Simulation summary

1. zinc-blende gallium arsenide (No. 216): r2SCAN+rVV10 mass density 5.34 g/cc, formation energy with respect to competing phases -441 meV atom⁻¹, energy of cohesion 3.49 eV atom⁻¹; vs experiment: density 5.34 g/cm³ (single crystal), cohesive energy 3.26 eV per atom (printed per chemical bond, four bonds per atom pair)
2. ZrGeSi (Cmcm), (041) surface: r2SCAN electron work function 4.61 eV
3. rock-salt manganese(II) oxide (No. 225): HSE06 calculated E_g 2.97 eV; vs experiment: band gap 4.1 eV (powder, O K-edge x-ray emission and absorption)
4. CaTh(AsO₄)(PO₄) (No. 119): r2SCAN+U, scaled to measurement Mn²⁺ luminescence energy from r2SCAN+U 2.55 eV
5. TiCoZn₂ (312) surface (No. 139): r2SCAN surface energy γ 1.68 J m-2
6. Cu31Zn6Ga14 (R3m), (11-20) surface: RPBE (remark: on the Cu9Zn2Ga4 side of (11−20), C next to Cu, O to Cu, Ga and Zn) DFT-RPBE energy of side-by-side CO₂ dissociation products 0.66 eV
7. Na₄Mo₃As₃H (No. 176): HSE06 calculated min. direct gap 0.32 eV
8. Ga5Al3GeO14 (P1): PBEsol bulk modulus B 216 GPa
9. MgB₂N₂ (No. 166): G0W0@r2SCAN calculated lowest direct energy gap at the G0W0 level including spin–orbit interaction 6.26 eV, calculated energy of the minimum direct gap above E_g in G₀W₀ with SO coupling 2.57 eV
10. Ti₃CuAu₂ (001) surface (No. 51): PBEsol electron work function 4.85 eV
11. MnV₂F₁₂ (No. 4): r2SCAN+U+rVV10 interlayer sliding barrier 0.93 meV/Å^2, interlayer sliding barrier (at the harder gap if there are two) 0.93 meV/Å^2
12. Ca₇Al₄Ge₆ (No. 12): r2SCAN bulk modulus B 52 GPa
13. ZrOSe (No. 129): r2SCAN+rVV10 formation energy -2.68 eV atom⁻¹
14. Be₅TiN₄ (No. 57): r2SCAN bulk modulus B 231 GPa
15. MgCdZn3O5 (Pna21), (100) surface: r2SCAN non-dissociative H₂O adsorption energy with the r2SCAN functional -1.12 eV
16. Sr₆Mg₂Cd₁₃As₁₄ (No. 147), element: Cd: a learned potential, harmonic, on a structure that the potential relaxed and DFT didn't lowest Γ-point optical phonon frequency from a machine-learned potential (negative if imaginary) 35 cm⁻¹, ω_max(Γ) (MLIP, no LO-TO splitting) 264 cm⁻¹, phonon ω_min over cell-doubling q (ML potential, < 0 if imaginary) 23 cm⁻¹, largest imaginary phonon frequency from a machine-learning potential (given as negative, 0 if none) 0 cm⁻¹, highest phonon wavenumber calculated with a machine-learning force field 267 cm⁻¹, mean phonon frequency ⟨ω⟩ (MLIP) 127 cm⁻¹
17. Sr₃ONF (No. 44): r2SCAN magnetic moment 0.00 Bohr magnetons per atom
18. ScIn5Al6O18 (Cm): r2SCAN formation energy -2.71 eV atom⁻¹
19. Ba₂AgTaO₅ (No. 63): r2SCAN volume 16.2 Å³ per atom
20. Ti₃V₂Re₄Pd (No. 123): r2SCAN elastic shear modulus 109 GPa, Young modulus 285 GPa
21. Ga₁₂SbAs₂P₉ (No. 157): r2SCAN+rVV10 mass density 4.55 g/cc, formation energy with respect to competing phases 32 meV atom⁻¹, energy of cohesion 3.66 eV atom⁻¹
22. Ho₂Ni₂Cu (No. 71): r2SCAN mass density 9.84 g/cc, formation energy with respect to competing phases -7 meV atom⁻¹, Fermi-level density of states 0.52 per eV per atom
23. ZrNb₂C₂ (No. 166): r2SCAN formation energy -0.75 eV atom⁻¹
24. pyrochlore Tl₂Rh₂O₇: r2SCAN volume 11.9 Å³ per atom
25. Ba2WMoO8 (I-4): r2SCAN magnetic moment 0.00 Bohr magnetons per atom
26. La₁₆TbIr₁₅O₄₈ (01-2) surface (No. 2): r2SCAN (remark: may be polar) surface energy γ 1.57 J m-2
27. PbBi₃Te₆ (No. 166): r2SCAN+rVV10 bulk modulus B 33 GPa
28. Cs₁₅CuPd₈I₁₆Cl₃₂ (011) surface (No. 8): r2SCAN surface energy γ 0.12 J m-2
29. Pb₂RhTaO₆ (No. 225): r2SCAN magnetic moment 0.00 Bohr magnetons per atom
30. LiIn₂AsSe₂ (001) surface (No. 119): r2SCAN+rVV10 surface energy γ 0.48 J m-2
31. W₁₇InAs₂ (No. 129): r2SCAN volume 17.0 Å³ per atom
32. Bi2O3 (P42/n): an optimally tuned hybrid with spin-orbit coupling calculated E_g 2.51 eV; vs experiment: Bi2O3 (phase not stated): band gap 2.8 eV (n-type)